First-principles data

[HSE06] MgB2GeN4 (space group I-42m), -2.4% uniaxial strain along [100]: calculated minimum vertical band gap = 4.477 eV
[HSE06] Ta3N5 (space group Cmcm), +0.75% biaxial strain in the (010) plane: calculated minimum vertical band gap = 2.426 eV
[r2SCAN] CsKRb2Li4Te4 (space group I4mm), -1.5% biaxial strain in the (001) plane: calculated minimum vertical band gap = 2.896 eV
[r2SCAN] CuAu-ordered CuInS2 (space group P-4m2), +3% biaxial strain in the (110) plane: calculated minimum vertical band gap = 0.199 eV; vs lab value: unstrained CuInS2 (chalcopyrite, I-42d): band gap = 1.5 eV (298 K)
[AM05] BaMgAg2V2O8 (space group P-3), +1.5% uniaxial strain along [1-100]: calculated minimum vertical band gap = 3.021 eV
[HSE06] SnO (space group Pmn21), +2.4% shear strain between [100] and [001]: calculated minimum vertical band gap = 2.772 eV; vs lab value: unstrained SnO (P4/nmm): smallest direct gap = 2.27 eV
[r2SCAN+D4] CdBe4S2Se3 (space group Imm2), -3% uniaxial strain along [010]: calculated minimum vertical band gap = 2.449 eV
[HSE06+D3(BJ)] C4F12P2 (space group P-1), at 0.5 GPa: calculated minimum vertical band gap = 5.315 eV
[HSE06] InGaY2N4 (space group R3m), +2.4% uniaxial strain along [11-20]: calculated minimum vertical band gap = 1.633 eV
[LDA] tetragonal zircon BiVO4 (space group I4_1/amd): calculated minimum vertical band gap = 2.576 eV
[HSE06] Li2HgBr4 (space group I-42m), at 0.5 GPa: calculated minimum vertical band gap = 3.416 eV
[r2SCANh] Sc2CS (space group R3m), +1% biaxial strain in the (0001) plane: calculated minimum vertical band gap = 1.491 eV
[M06-SX] MgCdSSe (space group P3m1), at 2 GPa: calculated minimum vertical band gap = 2.407 eV
[HSE06] MoSnO4 (space group P2_13): calculated minimum vertical band gap = 4.303 eV, direction-averaged hole mass m_h (harmonic mean) = 3.927 mₑ
[HSE06] ZnSe (space group P3m1), on the lattice of ZnS: calculated minimum vertical band gap = 3.052 eV; vs lab value: unstrained ZnSe (F-43m): band gap = 2.58 eV (298 K)
[M06-SX] BiSb3P4Se4 (space group P1), on the lattice of BiSb3P4S4: calculated minimum vertical band gap = 1.537 eV
[HSE06] Hg2CdZnTe4 (space group I-4): calculated minimum vertical band gap = 0.817 eV
[ωB97X] AgPN2 (space group I-42d), at 4 GPa: calculated minimum vertical band gap = 9.456 eV
[HSE06] Pb2AlNbO6 (space group Fm-3m), +2.4% shear strain between [001] and [110]: calculated minimum vertical band gap = 3.654 eV
[HSE06] Cd2Sn2AsSb3 (space group C2), +3% uniaxial strain along [100] (remark: doubtful: the gap is so narrow that the bands may be crossed or inverted): calculated minimum vertical band gap = 0.119 eV
[vdW-DF3-opt1] Al5P4As (space group I-4m2), at 2 GPa: calculated minimum vertical band gap = 1.564 eV
[evGW0@r2SCAN] Y2In2GaN5 (space group R-3m), -2.25% biaxial strain in the (10-10) plane: calculated minimum vertical band gap = 2.289 eV
[r2SCAN+rVV10] PbHgS2 (space group Pmc2_1): calculated minimum vertical band gap = 1.557 eV
[HSE06] B1 AlN, at 5 GPa: calculated minimum vertical band gap = 7.588 eV; vs lab value: AlN (F-43m): smallest direct gap = 5.93 eV (film, spectroscopic ellipsometry)